Calculated properties

With GGA-PBEsol, we obtain for NbC (P-6m2) a volume of 11.3 Å³ per atom. As measured, NbC (Fm-3m) has a volume of 11.16 Å³/atom (diffraction).

With r²SCAN, we obtain for ordered Hg₀.₅Cd₀.₅S₀.₅Se₀.₅ (R3m) a volume of 27.5 Å³ per atom.

Calculations on ordered BaTa₀.₅Nb₀.₅O₃ (Pmma) (2 + 2 superlattice) with BEEF-vdW yield a volume of 14.1 Å³ per atom.

Calculations on BiLuO₄ (C2/c) with r²SCAN yield a volume of 12.7 Å³ per atom.

With LDA, we obtain for ordered HfAuIn₀.₅Ga₀.₅ (R3m) (1 + 1 superlattice) a volume of 20.2 Å³ per atom.

With GGA-PBEsol, we obtain for Pt₂FeMg (Pmmm) a volume of 14.4 Å³ per atom.

With r²SCAN, we obtain for CdTiAl2 (P4/mmm) a volume of 16.8 Å³ per atom.

With GGA-PBEsol, we obtain for GaIr₂W (P4/mmm) a volume of 14.3 Å³ per atom.